| Compound | Symmetry | Case | Theory | Remark | Result | measured |
|---|---|---|---|---|---|---|
| HfNiLa2O6 | R-3 | - | HSEsol | not the ground state | largest local spin magnetic moment μ_spin 1.740 μ_B | - |
| Mn2Li14O9 | P-3 | - | PBEsol+SOC | - | largest local spin magnetic moment μ_spin 4.139 μ_B; maximum absolute local orbital moment 0.001 μ_B | - |
| GeTiSe3 | R-3 | at 3 GPa | HSE06+D3(BJ) | doubtful: a missing or small moment may come from starting with too little spin, or none | largest local spin magnetic moment μ_spin 0.004 μ_B | - |
| VNb2ZrN4 | P2/m | FM | hybrid DFT (HSE06) | - | largest local spin magnetic moment μ_spin 2.127 μ_B | - |
| Ni2SiO4 spinel | - | - | DD-RSH-CAM | - | largest local spin magnetic moment μ_spin 1.806 μ_B | Ni2SiO4 (Pnma): ordered moment = 2.03 μB (for Ni, 2 K, neutron powder diffraction) |
| GdRbS2 | P6_3/mmc | - | DFT (r2SCAN) | - | largest local spin magnetic moment μ_spin 6.768 μ_B | - |
| MnBr2 | C2/m | - | PBE0-1/3 | - | largest local spin magnetic moment μ_spin 4.697 μ_B | MnBr2 (CdI2 type, P-3m1): ordered moment = 5 μB (for Mn) |
| IrFe5 | Amm2 | - | optB86b-vdW | doubtful | largest local spin magnetic moment μ_spin 0.000 μ_B | - |
| perovskite MnTlF3 | - | uniaxial strain ∥ [001]: +1% | mBJ | - | largest local spin magnetic moment μ_spin 4.603 μ_B | unstrained MnTlF3 (cubic perovskite, Pm-3m): ordered moment = 4.9 μB (for Mn, 4.2 K, neutron diffraction) |
| Pd3Co2 | Cmmm | spins 120° spiral | DFT-LDA | - | largest local spin magnetic moment μ_spin 1.538 μ_B; energy referenced to the solution from a parallel initial spin alignment 237.6 meV per Co atom | - |
| Cs4NiO4 | C2/m | - | DFT (r2SCAN) | - | largest local spin magnetic moment μ_spin 0.966 μ_B | - |
| zircon-type USiO4 | - | - | DFT (r2SCAN) | - | largest local spin magnetic moment μ_spin 1.980 μ_B | - |
| Fe2ReSi | Fm-3m | - | hybrid DFT (HSE06) | - | largest local spin magnetic moment μ_spin 1.554 μ_B | - |
| VZrSnS6 | P3m1 | - | DFT (PBEsol) | - | largest local spin magnetic moment μ_spin 1.440 μ_B | - |
| Na2NiCrF7 | Imma | -1.5% biaxial strain in the (001) plane | DFT (PBEsol) | - | largest local spin magnetic moment μ_spin 2.835 μ_B; elastic strain energy 2.966 meV/atom; direction-averaged in-plane stress σip (positive for tension) -2.153 GPa | - |
| γ-MnS | P6_3mc | UUDD spin arrangement | BLYP | - | largest local spin magnetic moment μ_spin 4.558 μ_B; energy relative to the ferromagnetically initialized state -101.3 meV per Mn atom | MnS (wurtzite, P63mc): ordered moment = 5 μB (for Mn) |